DFT results

According to r²SCAN, Ca$_{3}$Ag$_{4}$In$_{2}$ [C2/m] has an E$_{form}$ of -0.36 eV per atom.
At the GGA-PBEsol level, MnPd$_{2}$Pt$_{9}$ [P4/mmm] (keeping the MnCo$_{2}$Pt$_{9}$ lattice) shows a bulk elastic modulus of 314 GPa.
According to DD-PBE0, C$_{6}$Cl$_{4}$O$_{2}$ [P2$_{1}$/c] has a calculated band gap of 3.69 eV.
According to r²SCAN+D3(BJ), Sb$_{4}$O$_{2}$S$_{2}$TeSe [P$\bar{1}$] (P$\bar{1}$ site ordering, fraction of unlike pairs = 100%) has an E$_{form}$ of -0.67 eV per atom.
According to HLE16, Ga2B2N3As [Imm2] (on the lattice of Al2B2N3As) (remark: doubtful) has an average electron effective mass of 0.80 m0.
At the r²SCAN level, dipotassium disulfide [P$\bar{6}$2m] shows a unit-cell edge length a of 8.510 Å, a c lattice constant of 5.839 Å, a density of 1.936 g/cc, a ⟨d$_{NN}$⟩ of 2.655 Å and a minimum nearest-neighbour distance for K of 3.141 Å. Measurements on it find a = 8.49, c = 5.84 Å (X-ray rotation and powder photographs) and a density of 1.95 g/cm³.
According to r²SCAN, ScFeC$_{2}$ [Amm2] ((001)-plane biaxial strain: -0.8%) has a density of electronic states g(E) within roughly 0.2 eV on either side of the Fermi level of 0.481 states/eV per atom, a Fermi-surface average of v$_{F}$ of 2.711 10⁵ m/s, a spin polarization near the Fermi level of -54.65 % and a maximum local spin moment of 1.686 Bohr magnetons.
At the r²SCAN level, YLuGe$_{2}$O$_{7}$ [C2] shows an average electron effective mass of 0.43 m0.
At the GFN1-xTB (tight binding) level, Pb$_{5}$HgSe$_{6}$ [C2/m] ((001)-plane biaxial strain: +0.75%) shows an E$_{strain}$ of 0.787 meV atom⁻¹ and an avg. in-plane stress (+ = tension) of 0.668 GPa.
At the HISS+SOC level, NbSnPtSe$_{6}$ [R3] (keeping the NbSnPtS$_{6}$ lattice) shows a calculated band gap of 0.00 eV.
At the HISS level, Co$_{2}$Ni$_{2}$Cu$_{3}$ [Imm2] shows a magnetic moment per atom of 0.80 μB/atom.
According to r²SCAN, Ti$_{5}$Ir$_{6}$Al [Immm] has a density of electronic states g(E) within roughly 0.4 eV on either side of the Fermi level of 0.575 states/eV per atom, a shear modulus (VRH average) of 107.8 GPa, a Young's modulus E in the Hill approximation of 282.2 GPa, a ν$_{H}$ of 0.309, a longitudinal acoustic velocity (polycrystalline average) of 5.389 km s⁻¹ and a transverse sound velocity v$_{t}$ of the polycrystalline aggregate of 2.833 km s⁻¹.
At the HSE level, MgCd2WN4 [I-42m] shows a calculated band gap of 2.38 eV.
At the r²SCAN+rVV10 level, Sc2Bi2Sb2S9 [Cm] (remark: doubtful: it includes the strain energy of another functional's geometry) shows an E$_{form}$ of -0.99 eV per atom.
At the PET-OMat-S (machine-learned potential) level, MnNbGaC [P$\bar{6}$m2] shows an elastic stiffness coefficient c$_{44}$ of 115.1 GPa, a ν$_{H}$ of 0.237, a longitudinal acoustic velocity (polycrystalline average) of 6.123 km s⁻¹, a transverse sound velocity v$_{t}$ of the polycrystalline aggregate of 3.594 km s⁻¹ and a Debye temperature from elastic wave velocities of 504.9 K.
At the GAM level, Sr$_{2}$Zn$_{2}$InGa$_{5}$ [C2] shows a density of electronic states g(E) within roughly 0.2 eV on either side of the Fermi level of 0.310 states/eV per atom.
According to r²SCAN, CaMgPd$_{2}$Si$_{2}$ [P$\bar{3}$m1] (uniaxial strain ε = +1% along [11$\bar{2}$0]) has a V/N of 18.3 Å³ per atom.
According to WC, Co$_{2}$In$_{3}$ [P$\bar{3}$m1] has a magnetic moment per atom of 0.15 μB/atom.
According to HSE, Mg3Se2Te [P3m1] has a V/N of 28.6 Å³ per atom.
According to HSE, spinel CdIn2O4 [Fd-3m] (at 4 GPa) (remark: doubtful) has a harmonic average of the effective mass of holes over crystal directions of 2.344 m0.
At the HSE06+BSE level, LaOBr [P4/nmm] (on the lattice of YOBr) shows a n$_{BSE}$(589 nm) of 2.125. As measured, LaOBr (tetragonal, P4/nmm) has a refractive index of 2 (Tb- or Tm-doped phosphor).
At the HSE03 level, FeCuNi$_{3}$ [Imm2] shows a density of electronic states g(E) within roughly 0.2 eV on either side of the Fermi level of 0.366 states/eV per atom, a spin polarization near the Fermi level of -43.88 % and a maximum local spin moment of 3.298 Bohr magnetons.
According to GGA-PBEsol, spinel ZnGa2O4 [Fd-3m] has a density of 6.129 g/cc, a ⟨d$_{NN}$⟩ of 1.980 Å, a unit-cell edge length a of 8.352 Å and a mean Ga-site bond distance (CN = 6) of 1.997 Å. In experiments on it, the density is 6.08 g/cm³ (spinel, X-ray density) and a = 8.34 Å (H1_1 (spinel type), diffraction).
According to r²SCAN, ZrTaV$_{4}$ [Cm] has an E$_{form}$ of 0.00 eV per atom.
At the HSE level, Ca$_{3}$MgO$_{12}$ [C2] shows a calculated band gap of 4.74 eV.
At the r²SCAN level, MgZnSn$_{2}$As$_{4}$ [Fmm2] shows a relative energy E$_{rel}$ (reference: I$\bar{4}$ ordering) of 8.138 meV atom⁻¹.
According to HSE, ZnIn$_{2}$SnO$_{6}$ [R3] has a calculated band gap of 3.00 eV.
According to r²SCAN, PdAgCuO$_{4}$ [Imma] has a calculated band gap of 0.00 eV.
At the PBEsol+D3(BJ) level, antifluorite magnesium germanide shows a median energy of optical transitions of 2.841 eV.
According to GGA-PBEsol, lead zinc tungstate [Fm$\bar{3}$m] (remark: doubtful) has a harmonic average of the effective mass of holes over crystal directions of 0.734 m0.
At the r²SCAN level, V$_{2}$CrFe [Fm$\bar{3}$m] (+1.5% shear, axes [110] and [001]) shows a density of electronic states g(E) within roughly 0.2 eV on either side of the Fermi level of 0.331 states/eV per atom, a Fermi-surface average of v$_{F}$ of 3.428 10⁵ m/s, an E$_{strain}$ of 0.706 meV atom⁻¹ and a shear stress of 1.267 GPa.
According to r²SCAN, CsNa2SbSe4 [I-42m] (+1.6% uniaxial strain along [100]) has a V/N of 34.0 Å³ per atom.